{"formula": "monoclinic C14H24Si2", "sg": "#12", "xc": "AK13", "calculated minimum direct band gap [eV]": 5.174}
{"formula": "Cd3Zn2Se2Te3", "sg": "R3m", "case": "+2.25% shear strain between [1-100] and [0001]", "xc": "DFT-r2SCAN", "reciprocal of the direction-averaged inverse hole effective mass [mₑ]": 0.290, "strain-induced change in total energy [meV atom⁻¹]": 0.712, "shear stress component [GPa]": 0.343}
{"formula": "Hg2MgZnSe4", "sg": "Fmm2", "xc": "DFT-r2SCAN", "atomic volume [A^3/atom]": 26.9}
{"formula": "trigonal IrLaSbO6", "sg": "#149", "xc": "LAK", "density of states within about 0.2 eV of the Fermi energy [states/eV per atom]": 0.200, "electron spin polarization in an energy window around EF [%]": -98.42, "largest single-site spin moment (m_max) [Bohr magnetons]": 0.753}
{"formula": "tetragonal barium ruthenium iron oxide (Ba2RuFeO6)", "sg": "#123", "case": "P4/mmm order with 33% unlike pairs", "xc": "DFT-PBEsol", "remark": "doubtful", "atomic volume [A^3/atom]": 12.3}
{"formula": "L12 Pd3Sc", "sg": "#221", "xc": "v2-sregTM", "density of states within about 0.4 eV of the Fermi energy [states/eV per atom]": 0.672}
{"formula": "trigonal barium zinc oxide (BaZnO2)", "sg": "#152", "case": "+2% uniaxial strain along [0001], other dimensions held", "xc": "MS-PBEl", "calculated energy gap [eV]": 2.63}
{"formula": "tetragonal platinum nickel antimonide (Pt5NiSb)", "sg": "#123", "xc": "rSCAN", "magnetic moment [Bohr magnetons per atom]": 0.00}
{"formula": "orthorhombic intermetallic Nb2WRe5", "sg": "#44", "xc": "DFT-HSE06", "calculated energy gap [eV]": 0.00}
{"formula": "FePO", "sg": "P21/c", "xc": "TASK", "density of states within about 0.4 eV of the Fermi energy [states/eV per atom]": 0.285, "electron spin polarization in an energy window around EF [%]": -93.17, "largest single-site spin moment (m_max) [Bohr magnetons]": 1.268}
{"formula": "monoclinic C2H4N2Se2", "sg": "#14", "case": "at 0.5 GPa", "xc": "DD-r2SCANH", "calculated energy gap [eV]": 3.46}
{"formula": "monoclinic lead mercury zinc selenide (Pb2HgZnSe4)", "sg": "#6", "xc": "DFT-r2SCAN", "reciprocal of the direction-averaged inverse hole effective mass [mₑ]": 0.590}
{"formula": "L12 Pd3Ti", "case": "-3% biaxial strain in the (111) plane", "xc": "optPBE-vdW", "density of states within about 0.2 eV of the Fermi energy [states/eV per atom]": 0.623, "average Fermi velocity [10⁵ m/s]": 2.081, "strain-induced change in total energy [meV atom⁻¹]": 34.38, "average in-plane stress (σxx + σyy)/2 (tensile > 0) [GPa]": -12.86}
{"formula": "MgPb4SSe4", "sg": "I4/m", "xc": "DFT-HSE06", "calculated energy gap [eV]": 1.34}
{"formula": "tetragonal InAcOSe2", "sg": "#129", "xc": "MS2", "electron band mass [mₑ]": 0.97}
{"formula": "hexagonal Ti", "sg": "#191", "case": "-0.5% uniaxial strain along [0001]", "xc": "TPSS", "remark": "doubtful: the average over energy may be far from the value at the Fermi level itself, and can even change the other way", "density of states within about 0.2 eV of the Fermi energy [states/eV per atom]": 0.969}
{"formula": "orthorhombic AgH2PO4", "sg": "#43", "xc": "DFT-r2SCAN", "remark": "doubtful", "reciprocal of the direction-averaged inverse hole effective mass [mₑ]": 4.415}
{"formula": "rhombohedral magnesium lutetium bismuth oxide (Mg2LuBiO6)", "sg": "#146", "xc": "DFT-PBEsol", "static relative permittivity": 13.1}
{"formula": "MnP-type ZrTe", "sg": "Pnma", "case": "+4.5% shear strain between [010] and [001]", "xc": "DFT-HSE06", "density of states within about 0.2 eV of the Fermi energy [states/eV per atom]": 0.296}
{"formula": "Ti3Te", "sg": "Pm-3n", "case": "+2% uniaxial strain along [001]", "xc": "DFT-r2SCAN", "density of states within about 0.2 eV of the Fermi energy [states/eV per atom]": 1.423, "strain-induced change in total energy [meV atom⁻¹]": 3.895, "uniaxial stress (+ tensile, − compressive) [GPa]": 3.313}
{"formula": "orthorhombic copper indium telluride (CuInTe2)", "sg": "#31", "measured": "CuInTe2 (I-42d): volume = 29.33 Å³/atom (diffraction)", "xc": "HISS", "atomic volume [A^3/atom]": 30.3}
{"formula": "trigonal VHfS3Te", "sg": "#156", "case": "+3% biaxial strain in the (0001) plane", "xc": "r2SCAN+rVV10", "unit-cell parameter a [angstrom]": 3.677, "unit-cell parameter c [angstrom]": 12.07, "crystal density [g/cm3]": 5.323, "average nearest-neighbor distance [angstrom]": 2.532, "shortest center-to-vertex distance in the Te coordination polyhedron [angstrom]": 2.809, "maximum distance from Te to its first-shell neighbors [angstrom]": 2.809}
{"formula": "cubic ZrO2", "sg": "Fm-3m", "measured": "band gap = 5.8 eV (cubic fluorite, indirect)", "xc": "DFT-r2SCAN", "calculated energy gap [eV]": 3.87}
{"formula": "monoclinic indium gallium tantalum oxide (InGaTa2O8)", "sg": "#8", "xc": "DFT-PBEsol", "electron band mass [mₑ]": 0.72}